Calculated properties

Rb₂SnO₂ (space group P2₁2₁2₁) was studied in PBE, where its volume equals 26 A^3/atom. In experiments on it, the volume is 24.10 Å³/atom (diffraction). Na3La2(BO3)3 (space group Amm2) was studied in PBE, where its crystallographic density Dx equals 3.99 g/cm3, its energy above the lowest-energy combination of other phases equals 1 meV per atom and its cohesive energy (E_coh) equals 6.09 eV per atom.